Computed values

## CoNi3 [I4/mmm]
WC results
net magnetization: 0.90 μB/atom
measured: Co0.25Ni0.75 (alloy, Fm-3m): saturation moment per atom 0.89 μB

## NiAs-type chromium antimonide
r2SCAN results
net magnetization: 1.54 μB/atom

## PtCoNiAl [P4mm]
r2SCAN results
net magnetization: 0.41 μB/atom

## ferrous chloride (FeCl₂) [C2/m]
rVV10 results
remark: not the ground state
net magnetization: 0.00 μB/atom
measured: FeCl2 (R-3m): saturation moment per atom 1.467 μB (single crystal, in a saturating field, 4.2 K, saturation magnetisation above the metamagnetic transition)

## BaSrV₂S₆ [P-6m2]
PBEsol results
net magnetization: 0.14 μB/atom

## B2 RhMn
PBEsol results
net magnetization: 2.02 μB/atom

## NiCo₂B [Pnma], (001) biaxial strain, ε = +0.75%
PBEsol results
net magnetization: 0.61 μB/atom

## EuBi₃ [P4/mmm], (001) biaxial strain, ε = +1.5%
PBEsol results
net magnetization: 0.00 μB/atom

## Gd2MnAlO6 [R-3], at 4 GPa
PBE results
net magnetization: 1.80 μB/atom

## Pr₂MgSnO₆ [P4/mmm], at p = 2.5 GPa
PBEsol results
net magnetization: 0.40 μB/atom

## CrVS₄ [Cmmm]
PBE results
net magnetization: 0.49 μB/atom

## cubic lanthanum ferrite
r2SCAN results
net magnetization: 0.82 μB/atom
measured: LaFeO3 (orthorhombic perovskite, Pnma): saturation moment per atom 0.0088 μB (single crystal, in a saturating field, weak ferromagnetic moment of canted antiferromagnet, bulk)

## Mn₂SeTe [P-6m2]
HSEsol results
net magnetization: 0.00 μB/atom

## HfNbV₂O₈ [P2], collinear AFM, moments changing sign from one (001) plane to the next
optB86b-vdW results
net magnetization: 0.03 μB/atom

## CuMn₂BiSe₄ [Cm], -2% uniaxial strain parallel to [010]
PBEsol results
net magnetization: 0.00 μB/atom

## Na₂NiSi₂O₆ [Fdd2]
r2SCAN results
net magnetization: 0.18 μB/atom

## VSn₃S₈ [P2/m]
PBEsol results
net magnetization: 0.06 μB/atom

## NaLiFe2F6 [Amm2], +1% uniaxial strain along [100], other dimensions held
PBEsol+U results
net magnetization: 0.80 μB/atom

## Cs₄VO₄ [C2/c]
r2SCAN results
net magnetization: 0.11 μB/atom

## LaMn₂Ge₂ [I4/mmm], (001) biaxial strain, ε = -3%
PBE results
net magnetization: 0.82 μB/atom
measured: LaMn2Ge2 (I4/mmm): net moment 0.624 μB/atom (roughly, the net moment of a noncollinear order, at 10 K, by SQUID magnetometry, on a single crystal)

## Fe₃Co₁₀Pd [P3m1]
PBEsol results
net magnetization: 1.65 μB/atom

## Ni₃Pd [Fm-3m]
r2SCAN results
net magnetization: 0.60 μB/atom
measured: Ni0.75Pd0.25 (alloy, Fm-3m): saturation moment per atom 0.59 μB

## Ge₂VSbTe₅ [P3m1]
optB88-vdW results
net magnetization: 0.23 μB/atom

## tetragonal perovskite SRO [I4/mcm], +1.5% uniaxial strain parallel to [100]
HSE06 results
net magnetization: 0.40 μB/atom
measured: unstrained SrRuO3 (orthorhombic distorted perovskite (GdFeO3 type), Pnma): saturation moment per atom 0.28 μB (high-field magnetization)

## Mn₆SSe₄Te [P3m1], lattice fixed to that of Zn₆SSe₄Te
AM05 results
net magnetization: 2.29 μB/atom

## AuCrTe₂ [P-3m1], (11-20) biaxial strain, ε = +2%
PBE results
net magnetization: 0.80 μB/atom

## Ba₂LaIrO₆ [R-3], (0001) biaxial strain, ε = +1.2%
HSE06 results
net magnetization: 0.20 μB/atom

## Ba2LaRuO6 [C2/m], at 5 GPa
HSE06@PBE results
net magnetization: 0.30 μB/atom

## W3Mo3Co7 [R3m], on the lattice of Nb3Mo3Co7
r2SCAN results
net magnetization: 0.87 μB/atom

## FeB3C [P21/c]
PBE results
net magnetization: 0.00 μB/atom

## Mo2RuCo [P3m1]
LDA results
net magnetization: 0.18 μB/atom

## MgMn₃Te₄ [P-4m2]
PBE results
net magnetization: 0.00 μB/atom